Formula & Space group & System & Theory & Remark & Ionization energy [eV] & experiment \\
\hline
SrCa$_5$Se$_6$(010) surface & C2/m & 12.6 Å thick layer & HISS & - & 5.24 & - \\
HgS & P42/mnm & (001) surface, 12.5 Å film & r²SCAN+D3(BJ) & - & 5.88 & HgS (phase not stated): ionisation energy 5.9 eV (photoelectric threshold) \\
LuScS$_2$Br$_2$ & - & I at the Br position (next to 2 Lu) in a sheet, substitution level 1/12 & r2SCAN & doubtful & 7.05 & - \\
ThCrS$_3$(100) surface & Pnma & 3.5 Å thick layer & PBEsol & not the ground state & 5.19 & - \\
MgHg2Te3 & Imm2 & (010) surface, 6.9 Å film & HLE16 & - & 6.81 & - \\
AgZn2GaS4 & - & (100) film, about 11 Å thick ({110} on the underlying tetragonal axes), with Se for the outermost S & SOGGA & - & 5.65 & - \\
CsPbAs(010) surface & R3m & 6.5 Å thick layer & HISS & - & 3.31 & - \\
Cd$_2$STe(010) surface & Pmc2$_1$ & 7.5 Å thick layer & HSE06 & - & 5.66 & - \\
CaTlTeI & - & Br substituting for I in a sheet, 1 in 9 & HISS & doubtful & 6.68 & - \\
BaCu$_2$Se$_2$(11$\bar{2}$0) surface & P$\bar{3}$m1 & 8.3 Å thick layer & PBEsol+D3 & - & 3.40 & - \\
Zr$_2$N$_2$O(101) surface & I4/mmm & 7.5 Å thick layer & HSE06 & - & 5.57 & - \\
Ga$_4$Se$_3$S & Pmc2$_1$ & two-dimensional structure, 1L & r²SCAN+D4 & doubtful & 6.18 & - \\
dicopper tin trisulfide (Cu$_2$SnS$_3$) & Cmc2$_1$ & (110) surface plane, 11.4 Å thick layer & HSEsol & - & 5.81 & Cu2SnS3 (Cc): ionisation energy 5.18 eV (powder, photoemission yield spectroscopy) \\
Zr2TiSn2Se10 & C2/m & sheet, 2 layers & r²SCAN+D3(BJ) & - & 6.02 & - \\
Mo$_3$S$_2$Se$_4$ & - & neutral Se vacancy (site 1 of 4) in a sheet, periodic cell with 27 atoms & LDA & doubtful & 5.43 & - \\
Sn$_2$PtS$_5$Se & - & neutral Sn vacancy (next to 5 S and 1 Se) in a sheet, periodic cell with 27 atoms & r2SCAN & doubtful & 6.37 & - \\
CdHg$_2$Se$_3$(010) surface & Cc & 6.5 Å thick layer & r2SCAN & - & 5.54 & - \\
AgBiF4 & P4/mmm & (101) surface, 13.0 Å film & LAK & - & 6.66 & - \\
YBiO$_4$(010) surface & C2/c & 16.6 Å thick layer & r2SCAN & - & 7.34 & - \\
TiGa$_2$F$_8$(010) surface & C2/m & 10.3 Å thick layer & HISS+SOC & - & 7.94 & - \\
In2AlN3 & I-4m2 & (100) surface, 8.4 Å film & r2SCAN & - & 5.30 & - \\
Sb$_2$SeTe$_2$ & C2/m & two-dimensional structure, 2 ML & SCAN+rVV10 & - & 5.01 & - \\
Tl$_2$PdClBr$_3$(010) surface & Amm2 & 15.2 Å thick layer & PBEsol & - & 4.90 & - \\
Cs$_2$LiSb(010) surface & Cmcm & 17.5 Å thick layer & HSE06 & - & 2.48 & - \\